First-principles data

Q: What does hybrid DFT (HSE06) give for monoclinic K3 Li1 O4 Rh1 in C2/c?
A: The theoretical minimum vertical gap between the valence and conduction bands is 2.78 eV.

Task: estimate the hybrid DFT (HSE06) result for C10H4Cl4N2O2 in C2/c.
Answer: theoretical minimum vertical gap between the valence and conduction bands 3.70 eV and theoretical band-gap energy (incl. SOC) 3.60 eV

Q: What does hybrid DFT (HSE06) give for trigonal Br6 Rb1 V1 Y1 in P-31c?
A: The theoretical minimum vertical gap between the valence and conduction bands is 4.12 eV.

Task: estimate the hybrid DFT (HSE06) result for orthorhombic Eu1 S3 Zr1 in Pnma.
Answer: theoretical minimum vertical gap between the valence and conduction bands 0.53 eV
Experiment gives it an optical gap of 1.09 eV (at an unstated temperature, by ultraviolet-visible-near-infrared spectroscopy).

Task: estimate the hybrid DFT (HSE06) result for Cs2PtI2Cl4 in I4/mmm.
Answer: theoretical minimum vertical gap between the valence and conduction bands 0.80 eV, theoretical band-gap energy (incl. SOC) 0.45 eV and theoretical direct band gap with SOC 0.69 eV

Q: What does GW (G0W0 from r2SCAN) give for monoclinic LaP5 (lanthanum pentaphosphide) in P2_1/m?
A: The theoretical minimum vertical gap between the valence and conduction bands is 0.76 eV, the quasiparticle weight at the valence band maximum is 0.75, the quasi-particle pole strength at the conduction band bottom is 0.76, the theoretical band-gap energy (incl. SOC) is 0.61 eV and the theoretical direct band gap with SOC is 0.76 eV.

Task: estimate the hybrid DFT (HSE06) result for Na2Ag2PuSe4 in C2/m.
Answer: theoretical minimum vertical gap between the valence and conduction bands 1.00 eV

Q: What does hybrid DFT (HSE06) give for monoclinic Al2 Ge1 O6 Pb1 in C2/c?
A: The theoretical minimum vertical gap between the valence and conduction bands is 5.18 eV, the theoretical band-gap energy (incl. SOC) is 4.68 eV and the theoretical direct band gap with SOC is 4.71 eV.

Q: What does hybrid DFT (HSE06) give for tetragonal Cs1 F1 Rb2 Te1 in P4/mmm?
A: The theoretical minimum vertical gap between the valence and conduction bands is 2.96 eV, the theoretical band-gap energy (incl. SOC) is 2.70 eV and the theoretical direct band gap with SOC is 2.70 eV.

Task: estimate the DFT (r2SCAN) result for orthorhombic At1 La3 O7 in Cmcm.
Answer: theoretical minimum vertical gap between the valence and conduction bands 2.39 eV, theoretical band-gap energy (incl. SOC) 1.53 eV and theoretical direct band gap with SOC 1.68 eV

Q: What does DFT (r2SCAN) give for orthorhombic F5 K1 Pb2 in Cmcm?
A: The theoretical minimum vertical gap between the valence and conduction bands is 4.20 eV and the theoretical band-gap energy (incl. SOC) is 3.80 eV.

Q: What does hybrid DFT (HSE06) give for monoclinic LiGaCl4 (lithium tetrachlorogallate) in P2_1/c?
A: The theoretical minimum vertical gap between the valence and conduction bands is 6.06 eV and the theoretical band-gap energy (incl. SOC) is 6.04 eV.

Task: estimate the hybrid DFT (HSE06) result for rhombohedral Ag1 Al3 F12 Tl2 in R-3m.
Answer: theoretical minimum vertical gap between the valence and conduction bands 5.66 eV, theoretical band-gap energy (incl. SOC) 5.36 eV and theoretical direct band gap with SOC 5.38 eV

Q: What does hybrid DFT (HSE06) give for trigonal As1 Cu1 Mn1 O6 in P-31c?
A: The theoretical minimum vertical gap between the valence and conduction bands is 0.94 eV.

Task: estimate the hybrid DFT (HSE06) result for monoclinic H7 Na3 Si1 in C2/m.
Answer: theoretical minimum vertical gap between the valence and conduction bands 4.03 eV and theoretical band-gap energy (incl. SOC) 3.49 eV

Q: What does hybrid DFT (HSE06) give for cubic perovskite cesium germanium bromide?
A: The theoretical minimum vertical gap between the valence and conduction bands is 0.86 eV, the theoretical band-gap energy (incl. SOC) is 0.69 eV and the theoretical direct band gap with SOC is 0.69 eV.